Calculated properties

r2SCAN+rVV10 predicts that the (411) surface of Er3Au3Sb4 (I-43d) (remark: perhaps lowered by a distortion) has a surface energy of 1.22 J/m2.
DFT-r2SCAN predicts that trigonal BiMn2O6 (P-31m, No. 162) has a lead of parallel spins over the best other order of 4.8 meV per magnetic atom.
DFT-r2SCAN gives tetragonal MgAg6Sn (P4/mmm, No. 123) a formation energy of -0.04 eV/atom.
a photodiode's simulation (drift-diffusion, with HSE06's gap and carriers and r2SCAN's spectrum) predicts that orthorhombic zinc tin nitride (Pna21, No. 33) (wavelength: 248, thickness: 2000, diameter: 80, bias: 5, gap: HSE06, bands: hse06) has a photodiode bandwidth of 10.79 GHz, a quantum efficiency at 248 nm of 100 %, a bandwidth-efficiency product of 10.79 GHz and a saturation current density of 1329.7 A/cm².
Experimentally, LaAsTe (Pnma) has a volume of 28.05 Å³/atom (153 K, diffraction). r2SCAN+rVV10 gives LaAsTe (Pnma) a volume of 28.6 Å³/atom.
AMSET (on r2SCAN's bands) gives triclinic TeSO5 (P-1, No. 2) (wavelength: 248, thickness: 2000, diameter: 80, bias: 5, gap: HSE06, bands: semilocal, shift: 0.38) (remark: with an input set by hand) a mobility of electrons in the photodiode of 0.8 cm²/(V s) and a mobility of holes in the photodiode of 0.9 cm²/(V s).
DFT-r2SCAN gives hexagonal Zr2Fe3Ge (P63/mmc, No. 194) a formation energy of -0.39 eV/atom.
a photodiode's simulation (drift-diffusion, with HSE06's gap and carriers and r2SCAN+rVV10's spectrum) gives monoclinic InSbSe (Pm, No. 6) (remark: for evenly absorbed light, since the calculation absorbs none) a saturation current density of 444.8 A/cm².
DFT-r2SCAN gives the (1-10) triclinic BaSrCeZrO6 surface (P-1, No. 2) a surface energy of 0.99 J/m2.
DFT-HSE06 predicts that trigonal Th2N3H (P3m1, No. 156) has a calculated band gap of 2.50 eV.
r2SCAN+rVV10 gives monoclinic Zn4(P2S6)3 (C2/m, No. 12) a bulk modulus of 19 GPa.
DFT-HSE06 gives trigonal Sr2CdBr6 (P-3, No. 147) a calculated band gap of 3.90 eV.
DFT-r2SCAN predicts that orthorhombic TiNi2Cu (Pmmn, No. 59) has a density of 8.05 g/cm³, an energy above competing phases of 23 meV/atom, a cohesive energy of 4.80 eV/atom and a states at Fermi level of 0.51 per eV per atom.
r2SCAN's bands fitted to HSE06's (with spin-orbit coupling) predicts that Cu2InGaS4 (I-4) has a band gap of the bands used, in HSE06 with spin-orbit coupling of 1.67 eV.
DFT-HSE06 gives monoclinic Sc2Sn2O7 (C2/m, No. 12) a calculated least direct gap of 4.70 eV.
Experimentally, Ag2PbO2 (C2/c) has a volume of 17.30 Å³/atom (diffraction). DFT-r2SCAN predicts that monoclinic silver plumbite (Ag2PbO2) (C2/c, No. 15) has a volume of 17.7 Å³/atom.
DFT-r2SCAN predicts that orthorhombic dihafnium selenide (Hf2Se) (Pnnm, No. 58) has a density of 12.37 g/cm³, an energy above competing phases of 84 meV/atom, a cohesive energy of 5.93 eV/atom and a states at Fermi level of 0.47 per eV per atom.
DFT-r2SCAN predicts that orthorhombic V6Mo5Al (Immm, No. 71) has a formation energy of -0.17 eV/atom.
DFT-PBEsol gives CsAcNb2O7 (P4/mmm) (temperature: 300) a lattice thermal conductivity in its best direction at 300 K by the Boltzmann equation in PBEsol of 2.90 W/(m K), a mean lattice thermal conductivity with one isotope of each element at 300 K by the Boltzmann equation in PBEsol of 2.18 W/(m K), a share of the heat-carrying phonons' scattering that is by four-phonon collisions at 300 K by the Boltzmann equation in PBEsol of 20.5 %, a free path beyond which half of the heat is carried at 300 K by the Boltzmann equation in PBEsol of 2.0 nm, a lattice thermal conductivity along a at 300 K by the Boltzmann equation in PBEsol of 2.90 W/(m K) and a lattice thermal conductivity along b at 300 K by the Boltzmann equation in PBEsol of 2.90 W/(m K).
rev-vdW-DF2 gives monoclinic BaN (C2/m, No. 12) a density of 4.26 g/cm³, an energy above competing phases of 53 meV/atom and a states at Fermi level of 0.83 per eV per atom.
Experimentally, CaMgSiO4 (Pnma) has a thermal conductivity of 3.18 W/(m K) (monticellite, 298 K). DFT-HSE06 predicts that monticellite (CaMgSiO4) (Pnma) (temperature: 300) has a lattice thermal conductivity in its best direction at 300 K by the Boltzmann equation in HSE06 of 6.74 W/(m K), a mean lattice thermal conductivity with one isotope of each element at 300 K by the Boltzmann equation in HSE06 of 6.06 W/(m K), a share of the heat-carrying phonons' scattering that is by four-phonon collisions at 300 K by the Boltzmann equation in HSE06 of 6.0 %, a free path beyond which half of the heat is carried at 300 K by the Boltzmann equation in HSE06 of 22.9 nm, a lattice thermal conductivity along a at 300 K by the Boltzmann equation in HSE06 of 4.44 W/(m K) and a lattice thermal conductivity along b at 300 K by the Boltzmann equation in HSE06 of 6.74 W/(m K).
r2SCAN+U predicts that clinopyroxene magnesium metagermanate has a shear modulus of 74 GPa and a Young's modulus of 186 GPa.
r2SCAN+rVV10 predicts that tetragonal NaInTe2 (I-42d, No. 122) has a static dielectric constant of 8.6.
DFT-r2SCAN predicts that cubic Cu2GaSn (Fm-3m, No. 225) has a volume of 16.1 Å³/atom.